Calculated properties

SCAN+rVV10 predicts that Hf4Se (space group Pm-3m) has a volume of 23 Å3/atom.
r2SCAN predicts that MgAl2Se2Te2 (space group C2) has a volume of 29 Å3/atom.
PET-MAD-S 1.6+D3(BJ) (machine-learned potential) predicts that GeHf$_2$O$_8$Si (space group P-4m2, #115) (+0.5% biaxial strain in the (001) plane) has a volume of 12 Å3/atom.
CHGNet 0.3.0 (machine-learned potential) gives CoFeNiPd (space group P2/m, #10) a volume of 12 Å3/atom.
r2SCAN predicts that wurtzite mercuric telluride has a volume of 36 Å3/atom. When HgTe (F-43m) is measured, the volume is 34.01 Å³/atom (diffraction).
r2SCAN predicts that N$_5$Sc$_4$Y (space group R-3m, #166) has a volume of 12 Å3/atom.
CHGNet 0.3.0+D3(BJ) (machine-learned potential) gives As$_2$K$_2$Sn (space group Ibam, #72) (-1.6% uniaxial strain along [010]) a volume of 31 Å3/atom.
PBEsol gives Ag$_6$Au$_2$V (space group C2/m, #12) (remark: not the ground state) a volume of 17 Å3/atom.
r2SCAN predicts that AlIn$_4$NSb$_4$ (space group R3m, #160) has a volume of 30 Å3/atom.
PBEsol gives AsC$_2$Mn$_4$Ni (space group P-6m2, #187) (+1.6% biaxial strain in the (11-20) plane) a volume of 11 Å3/atom.
MACE-MPA-0+D3(BJ) (machine-learned potential) gives C$_6$H$_9$BrN$_2$S$_2$ (space group C2/c, #15) a volume of 12 Å3/atom. As measured, it has a volume of 11.80 Å³/atom (291 K, diffraction).
SCAN predicts that SrGeF$_6$ (strontium hexafluorogermanate) (space group Fm-3m, #225) has a volume of 19 Å3/atom.
r2SCAN gives h-zirconium ruthenium phosphide (space group P-62m, #189) a volume of 15 Å3/atom.
HSE06 predicts that Li$_5$OP (space group P4/mmm, #123) has a volume of 11 Å3/atom.
PBEsol gives AsCl$_4$Rb (space group C2, #5) a volume of 32 Å3/atom.
r2SCAN gives Ge$_4$Si (space group R-3m, #166) a volume of 22 Å3/atom.
HSE06 gives N$_3$TaV$_2$ (space group R32, #155) a volume of 9 Å3/atom.
PBEsol gives Ag$_2$RbTe$_2$Tl (space group P-3m1, #164) a volume of 31 Å3/atom.
WC gives CaIn$_2$Pb (space group P4/mmm, #123) a volume of 27 Å3/atom.
HSE06 predicts that ZrPt2Ni (space group I4/mmm) has a volume of 15 Å3/atom.
MACE-MPA-0 (machine-learned potential) gives AlNNb$_2$ (space group P6$_3$/mmc, #194) (remark: doubtful: it relaxed to a cell whose proportions differ from the given one's by over 8%) a volume of 14 Å3/atom.
rVV10 predicts that C$_7$H$_7$N$_5$O$_2$S (space group P-1, #2) (at 6 GPa) has a volume of 9 Å3/atom. Experiment gives C7H7N5O2S (P-1) at ambient pressure a volume of 10.99 Å³/atom (296 K, diffraction).
r2SCAN predicts that ClO$_4$Sb$_2$Y (space group P4/mmm, #123) has a volume of 16 Å3/atom.
PET-OMAD-S (machine-learned potential) gives AsBa$_2$Cu$_2$P (space group P-6m2, #187) (-3% biaxial strain in the (10-10) plane) a volume of 23 Å3/atom.
r2SCAN predicts that NaScTe2 (space group R-3m) has a volume of 29 Å3/atom.
r2SCAN gives As$_2$CaMn$_2$ (space group P4/nmm, #129) (remark: not the ground state) a volume of 21 Å3/atom.
HSE06 gives InNNb$_3$ (space group Cmcm, #63) a volume of 16 Å3/atom.
r2SCAN gives CdZn4S2Se3 (space group Imm2) a volume of 23 Å3/atom.
HSE06 gives LiSe$_2$V (space group R3m, #160) a volume of 17 Å3/atom.
PET-OMat-S (machine-learned potential) predicts that B20 GeRu (+0.75% uniaxial strain along [001]) has a volume of 15 Å3/atom.
LAK gives CsH$_3$Sr (space group Pm-3m, #221) a volume of 23 Å3/atom.
PET-OMat-S (machine-learned potential) gives BiLa$_3$Se$_2$ (space group P-3m1, #164) (at 1 GPa) a volume of 31 Å3/atom.